Calculated properties

| compound | space group | system | method | result | experiment |
|---|---|---|---|---|---|
| tetragonal BaZnSbF | P4/nmm, no. 129 | - | PBE | mean atomic volume 25 Å3/atom | volume 24.08 Å³/atom (293 K, diffraction) |
| tetragonal ferric antimonate (FeSbO4) | I4_1md, no. 109 | - | r²SCAN+U | largest altermagnetic band splitting 0.59 eV; average altermagnetic spin splitting 0.123 eV | - |
| cubic potassium hexaiodotellurate(IV) (K2TeI6) | Fm-3m, no. 225 | - | r2SCAN | mean atomic volume 45 Å3/atom | - |
| Cr3O4(OH)F | Cm | double counting: following, kelvin: 600 | PBEsol+DMFT at 600 K, paramagnetic | Eg (DMFT, paramagnetic) 0.0 eV; largest dynamically screened local magnetic moment along a single axis in the paramagnetic phase (DMFT) 2.9 Bohr magnetons; largest equal-time local moment ⟨m_z²⟩^(1/2) from dynamical mean-field theory (DMFT) 3.02 Bohr magnetons | - |
| KPdF3 | Pnma | - | HSE06 | theoretical minimum direct band gap 3.93 eV; density 4.33 g/cc | density 4.4 g/cm³ (orthorhombic, GdFeO3 type, calculated from X-ray cell) |
| SrZnGa | P-6m2 | - | r2SCAN | magnetization M 0.0 Bohr magnetons per atom | - |
| rhombohedral BaMgO2 | R-3m, no. 166 | - | PBE | density 5.32 g/cc; energy relative to competing phases 328 meV per atom; cohesive energy 4.68 eV/atom | - |
| tetragonal Ti5CrSb2 | P-4m2, no. 115 | - | r2SCAN | largest atom-resolved magnetic moment 2.94 Bohr magnetons; saturation magnetic polarisation Js 0.00 T; magnitude of the spin polarization at the Fermi level 0.0 %; energy gain of the FM state over the most stable alternative spin configuration -64 meV per magnetic atom | - |
| orthorhombic MnHfO3 | Pnma, no. 62 | - | r²SCAN+U | formation energy from the elements -3.1 eV/atom | - |
| half-Heusler ScPtSb | F-43m | compare: mixture | PBEsol | V_PBEsol 20.95 Å3/atom; PBEsol formation enthalpy ΔHf at 0 K -1.190 eV/atom | - |
| rhombohedral MnZrCl6 | R3, no. 146 | - | r²SCAN+U | formation energy from the elements -1.9 eV/atom | - |
| cubic LuCuSn | F-43m, no. 216 | - | r2SCAN | compression modulus 89 GPa | - |
| K2CuNbS4 | Fddd | - | r²SCANh | formation energy from the elements -1.3 eV/atom | - |
| TbPtGe2 | Immm | - | r2SCAN | mean atomic volume 19 Å3/atom | volume 19.14 Å³/atom (diffraction) |
| trigonal WB2PSe3 | P-3m1, no. 164 | - | r²SCAN+rVV10 | formation energy from the elements -0.4 eV/atom | - |
| rhombohedral RbScO2 | R-3m, no. 166 | - | r2SCAN | magnetization M 0.0 Bohr magnetons per atom | - |
| Gd3MnCl | P3m1 | - | PBE | magnetization M 3.0 Bohr magnetons per atom | - |
| monoclinic Tl2SnS3 | C2/m, no. 12 | start: HSE06 | GW (G₀W₀@HSE06) | theoretical band gap Eg 2.2 eV | band gap 1.44 eV (indirect) |
| cubic IrSbTe | P2_13, no. 198 | - | r2SCAN | compression modulus 133 GPa | - |
| cubic magnesium silicofluoride (MgSiF6) | Fm-3m, no. 225 | - | r²SCAN0 | theoretical minimum direct band gap 11.49 eV; density 2.88 g/cc; energy relative to competing phases 6 meV per atom | - |
| MgNiGe2O6 | C2/c | - | r²SCAN+U | density 4.98 g/cc; energy relative to competing phases 13 meV per atom | - |
| cubic Li4Ru7As6 | Im-3m, no. 229 | - | PBE | density 7.65 g/cc; energy relative to competing phases 170 meV per atom; cohesive energy 4.47 eV/atom; DOS at EF 0.58 per eV per atom | - |
| monoclinic Li2Ni3RuO8 | C2/m, no. 12 | - | HSE06 | bandgap calculated with the HSE06 hybrid functional 1.36 eV | - |
| monoclinic PdTeBr8 | C2/m, no. 12 | - | r²SCAN+rVV10 | magnetization M 0.0 Bohr magnetons per atom | - |